Computed values

CSi5 in C222
functional: r2SCAN meta-GGA
volume per atom: 16.3 A^3/atom

orthorhombic CdTiO3 in Pnma, -1.6% uniaxial strain along [001]
functional: M08-SO
theoretical band gap E_g: 7.09 eV
expt.: unstrained CdTiO3 (Pnma): band gap = 2.8 eV (powder, diffuse reflectance)

W3S2Se2Te2 in P3m1, P3m1 order with 0% unlike pairs
functional: rev-vdW-DF2
volume per atom: 21.8 A^3/atom

CoCu4In in F-43m
functional: r2SCAN+rVV10
remark: doubtful: the cells may be in different spin or electronic states, so their differences needn't come from the stated change
magnetic moment: 0.29 Bohr magnetons per atom

ordered MoS0.5Se1.5 in P3m1
functional: r2SCAN+D3(BJ)
cell parameter a: 3.268 angstrom
unit-cell edge length c: 12.83 angstrom
ρ_calc: 6.452 g cm⁻³
average nearest-neighbour interatomic distance: 2.486 angstrom

HfVF6 in Fm-3m
functional: DFT-LDA
magnetic moment: 0.38 Bohr magnetons per atom

TiCo in Pm-3m, +2% biaxial strain in the (110) plane
functional: MEAM (force field)
volume per atom: 12.8 A^3/atom

La2Pt8P in Amm2, +0.8% uniaxial strain along [100]
functional: PET-OMAD-S (machine-learned potential)
strain energy per atom: 0.613 meV/atom
σ_uniaxial (tensile > 0): 1.322 GPa

C5H4As2O3Se2 in P-1, at 2 GPa
functional: DFT-LDA
m_h* (harmonic average over directions): 2.171 mₑ

La2FeGaC in P4/mmm, on the lattice of Sc2FeGaC
functional: r2SCAN meta-GGA
magnetic moment: 0.11 Bohr magnetons per atom

Ta7W in R-3m
functional: r2SCAN meta-GGA
ρ_calc: 16.93 g cm⁻³
average nearest-neighbour interatomic distance: 2.821 angstrom
cell parameter a: 4.642 angstrom
unit-cell edge length c: 22.86 angstrom
average of the 8 shortest interatomic distances from the W site: 2.824 angstrom

TaW2S6 in Cm, -1.6% uniaxial strain along [010]
functional: r2SCAN+D3(BJ)
longest Ta–neighbour distance in the first coordination sphere: 2.470 angstrom
mean transverse normal strain: 0.297 %

ordered TaPtAl0.5In0.5 in P-4m2
functional: SevenNet-l3i5 (machine-learned potential)
lowest zone-center optical phonon frequency (negative if imaginary): 66.78 cm-1

Ru7Si2O12 in C2/c, on the lattice of Fe7Si2O12
functional: DFT-LDA
magnetic moment: 0.00 Bohr magnetons per atom

P3Cl14Br in I4/m, -1% uniaxial strain along [110]
functional: r2SCAN meta-GGA
theoretical band gap E_g: 2.08 eV

CaMn2O5 in Pmmn
functional: r2SCAN meta-GGA
remark: not the ground state
E_f: -2.27 eV/atom

CoPt3 in Pm-3m, +2% biaxial strain in the (110) plane
functional: vdW-DF-cx
volume per atom: 14.6 A^3/atom
expt.: unstrained CoPt3 (Pm-3m): volume = 14.06 Å³/atom (diffraction)

Ag4Hg2Si2SeSTe6 in P1
functional: HSE06 hybrid DFT
theoretical min. direct gap: 0.645 eV

CoNiCl6 in P-31m
functional: rev-vdW-DF2+SOC
remark: doubtful: the average over energy may be far from the value at the Fermi level itself, and can even change the other way
DOS within ~0.2 eV of E_F: 0.489 states/eV per atom

Ti2PdNiSi4 in Pm, -3.6% uniaxial strain along [010], other dimensions held
functional: DFT (PBEsol)
DOS within ~0.2 eV of E_F: 0.389 states/eV per atom
strain energy per atom: 16.83 meV/atom
σ_uniaxial (tensile > 0): -11.62 GPa

LiTlBr2Cl2 in Cm
functional: r2SCAN+D3(BJ)
volume per atom: 26.0 A^3/atom

Bi2PbO5 in Cmc21, on the lattice of Bi2GeO5
functional: DFT (PBEsol)
median energy of optical transitions: 5.403 eV

HfNi8 in I4/mmm
functional: MACE-MPA-0 (machine-learned potential)
bulk modulus: 182 GPa

Co4PdPt3 in Cm, +0.75% shear strain between [100] and [010]
functional: PBEsol+DMFT
largest paramagnetic-state d-shell local moment at long times: 1.411 μ_B
maximum short-time (τ = 0) d-shell moment: 1.832 μ_B
quasiparticle mass renormalization: 2.948